cubic K2MoO4 (space group Fd-3m), ion: H, by: interstitial, directions: 3 / a search for hops corrected in HSE06 (with a learned potential, which alone relaxed some or all structures) / HSE06 hydrogen interstitial migration energy for three-dimensional diffusion: 0.22 eV
trigonal CaY2HfTe6 (space group P-31m) / r2SCAN+rVV10 / calculated density: 5.79 g/cm3 / crystal binding energy relative to isolated atoms: 4.73 eV per atom
cubic HgFe2O4 (space group Fd-3m) / r2SCAN+U / calculated min. direct gap: 1.41 eV / calculated band gap with SOC: 1.39 eV
orthorhombic MnFe5Si4 (space group Cmcm) / r2SCAN / cell volume per atom: 12 Å³/atom
KPdSn3 (space group I4mm), neutral Sn vacancy / r2SCAN / vacancy-induced change in total magnetic moment: 0.00 μB
tetragonal CaPb2MgTe2O12 (space group I4_1md) / r2SCAN+rVV10 / formation energy: -1.6 eV per atom
cubic Y2O3 (space group Pn-3m) / r2SCAN / cell volume per atom: 15 Å³/atom [measured: Y2O3 (Ia-3): volume 14.89 Å³/atom (diffraction)]
orthorhombic AlPoI (space group Pnma), (010) slab / r2SCAN+rVV10 / surface energy: 0.1 J/m²
tetragonal Mg9PtAu8Sn9 (space group I-4m2) / r2SCAN / net magnetic moment μ: 0.0 μ_B/atom
monoclinic Hf3N4 (space group P2/c), (121) slab / r2SCAN / E_vac − E_VBM: 4.4 eV
rhombohedral UZrN2 (space group R-3m) / PBEsol / elastic shear modulus: 116 GPa / Young's modulus E: 299 GPa
orthorhombic Ba2In2O5 (space group Pbam), (130) slab / r2SCAN / surface energy: 0.9 J/m²